Calculated properties

Q: What does DFT (r2SCAN) give for SnGe5Se5Te [P2/m]?
A: The min. Te–1NN distance is 2.904 angstrom and the largest Te–ligand distance in the first coordination shell is 2.925 angstrom.

Q: What does DFT-PBEsol give for Na₂InScSe₄ (sodium indium scandium selenide) [I4̄]?
A: The elastic constant C11 is 48.61 GPa, the elastic constant C12 is 25.59 GPa, the elastic constant C13 is 23.11 GPa, the elastic constant C33 is 16.91 GPa and the elastic constant C44 is 8.26 GPa.

Q: What does rMS-RPBEl give for AgPAsN [P1] (remark: doubtful: it includes the strain energy of another functional's geometry)?
A: The configurational energy (I212121 ordering taken as zero) is 39.78 meV per atom.

Q: What does PET-MAD-S 1.6 (machine-learned potential) give for Ba₃Ga₂Ge₂ (barium gallium germanide) [Immm]?
A: The enthalpy of formation is -0.70 eV atom⁻¹.

Q: What does DFT (r2SCAN) give for Pt₂Ge₂TeSe [P2₁] (+2% uniaxial strain along [010])?
A: The mean atomic volume is 20.0 Å³ per atom.

Task: estimate the PET-MAD-S 1.6 (machine-learned potential) result for Pt₄Cd₂InGa intermetallic [P4/mmm].
Answer: frequency of the lowest Γ-point optical mode (negative values denote imaginary frequencies) 20.66 cm-1

Task: estimate the hybrid DFT (HSE06) result for NpCuPO [P4/nmm].
Answer: magnetization M 0.75 μB per atom

Task: estimate the DFT-PBEsol result for Y₂Fe₃RuGe₄ (yttrium iron ruthenium germanide) [C222].
Answer: mean atomic volume 16.0 Å³ per atom

Task: estimate the revTPSS result for BaAuSn₃ intermetallic [I4mm] (-1% biaxial strain in the (001) plane).
Answer: calculated band gap 0.00 eV

Q: What does LDA (VWN) give for Na₂SnBr₄ (sodium tin bromide) [Cmmm]?
A: The calculated minimum direct band gap is 2.663 eV.

Task: estimate the rSCAN result for Cs₂KCoC₆N₆ [Fm3̄m] (remark: doubtful).
Answer: conduction-band effective mass 5.58 mₑ

Q: What does rev-vdW-DF2 give for PdS6Br2 [P-1]?
A: The mean atomic volume is 23.4 Å³ per atom.

Task: estimate the r2SCAN+D3(BJ) result for AlSBr [P3m1].
Answer: calculated band gap 3.02 eV

Q: What does hybrid DFT (HSE06) give for Sc₄Ag₂ZnAl intermetallic [R3̄m]?
A: The bulk elastic modulus is 82 GPa.

Task: estimate the rMGGAC result for wurtzite zinc telluride (+2% uniaxial strain along [11-20]).
Answer: calculated band gap 2.38 eV
When ZnTe (P63mc) is measured, the band gap is 2.3 eV (nanostructure, micro-photoluminescence of single nanowires at room temperature).

Task: estimate the DFT (r2SCAN) result for Hf₄Fe₃Pt intermetallic [Pmmm] (spins alternating (100) planes).
Answer: mean atomic volume 16.2 Å³ per atom

Task: estimate the hybrid DFT (HSE06) result for SrHgGeSe₄ [Ama2].
Answer: calculated minimum direct band gap 2.098 eV
Measurements on SrHgGeSe4 (Ama2) find a band gap of 2.42 eV (powder).

Task: estimate the DFT-PBEsol result for ScB₄N₅ [Imm2] (remark: doubtful: the gap is so narrow that the bands may be crossed or inverted).
Answer: calculated band gap 0.10 eV

Q: What does PET-OMat-S (machine-learned potential) give for IrCo3Al4 [P4/mmm]?
A: The frequency of the lowest Γ-point optical mode (negative values denote imaginary frequencies) is 98.86 cm-1.

Task: estimate the PET-MAD-S 1.6 (machine-learned potential) result for ZrPt₆Cu intermetallic [P4/mmm].
Answer: elastic constant C44 95.36 GPa, polycrystalline Poisson's ratio ν (Hill average) 0.323, vL (polycrystal) 4.011 km s⁻¹, polycrystalline transverse sound velocity 2.051 km s⁻¹ and elastic Debye temperature θD 275.1 K

Q: What does PET-OMat-S (machine-learned potential) give for GeSi2C2Sn [I-4m2]?
A: The enthalpy of formation is 0.43 eV atom⁻¹.

Task: estimate the DFT-PBEsol result for MnCoF₆ (manganese cobalt fluoride) [R3̄] (remark: not the ground state).
Answer: frequency of the lowest Γ-point optical mode (negative values denote imaginary frequencies) 103.9 cm-1

Q: What does DFT-PBEsol give for Cu₅Ge (copper germanide) [C2/m] (-3.6% biaxial strain in the (100) plane, other dimensions held)?
A: The DOS within ~0.2 eV of EF is 0.283 states/eV per atom, the elastic strain energy is 38.71 meV per atom and the average in-plane stress (σxx + σyy)/2 (tensile > 0) is -15.64 GPa.

Task: estimate the EAM (force field) result for Au₃Cu intermetallic [Pmmn] (+1.6% biaxial strain in the (001) plane).
Answer: mean atomic volume 15.4 Å³ per atom
Experiment gives unstrained Au3Cu (Pm-3m) a volume of 15.76 Å³/atom (diffraction).

Q: What does MS-PBEl give for Ba₂MgS₂Br₂ [I4/mmm] (+2.4% biaxial strain in the (001) plane)?
A: The calculated minimum direct band gap is 3.403 eV.

Task: estimate the DFT (LDA) result for Cd₂Al intermetallic [Immm].
Answer: mean atomic volume 19.1 Å³ per atom

Task: estimate the r2SCAN+SOC result for B2 NbRu [Pm3̄m].
Answer: DOS within ~0.2 eV of EF 1.568 states/eV per atom

Task: estimate the PET-OMAD-S (machine-learned potential) result for VSi [P213].
Answer: bulk elastic modulus 178 GPa

Task: estimate the DFT (r2SCAN) result for Rb₃ReO₄ (rubidium rhenium oxide) [Imm2] (-1.2% uniaxial strain along [001]).
Answer: threshold energy for strong absorption (10 per micrometer) 3.399 eV, reflectance R at λ = 589 nm 12.71 %, refractive index at a wavelength of 589 nm 2.108, imaginary refractive index (589 nm) 0.023, refractive index at a wavelength of 193 nm 1.290 and imaginary refractive index (193 nm) 0.705

Q: What does DFT-PBEsol give for TiFeSn intermetallic [P6₃/mmc]?
A: The mean atomic volume is 15.1 Å³ per atom.
When TiFeSn (F-43m) is measured, the volume is 21.14 Å³/atom (diffraction).

Task: estimate the DFT (LDA) result for VGaF₃ (vanadium gallium fluoride) [Pm3̄m] (+2% biaxial strain in the (001) plane).
Answer: maximum spin magnetic moment on a single atom 2.095 μB

Task: estimate the DFT (LDA) result for Cu₂Ni₃Sn₂ intermetallic [Cm] (+1.5% shear strain between [100] and [010]).
Answer: DOS within ~0.2 eV of EF 0.644 states/eV per atom